Simulation summary

1T-CrTe2 [P-3m1, trigonal] was studied in BLYP, where its vL equals 2.08 km/s, its transverse sound velocity equals 1.08 km/s and its Debye characteristic temperature equals 90.9 K.

rock-salt LaN [Fm-3m] was studied in SCAN, where its vL equals 5.78 km/s, its transverse sound velocity equals 3.25 km/s and its Debye characteristic temperature equals 407 K. Experimentally, it has a Debye temperature of 300 K (B1, calorimetric, computed per mole of metal atoms only, low-temperature specific heat).

Within BLYP, NiLuC2 [Amm2, orthorhombic] is found to have a vL of 5.42 km/s, a transverse sound velocity of 3.09 km/s and a Debye characteristic temperature of 440 K. In experiments on NiLuC2 (monoclinic CDW superstructure, Cm), the Debye temperature is 500 K (single crystal, calorimetric, low temperature specific heat).

Within vdW-DF3-opt2, bct In is found to have a vL of 2.60 km/s, a transverse sound velocity of 1.01 km/s and a Debye characteristic temperature of 109 K. As measured, it has a longitudinal speed of sound of 2.56 km/s (polycrystal, 293 K), a transverse speed of sound of 710 m/s (A6 (tetragonal)) and a Debye temperature of 109 K (tetragonal).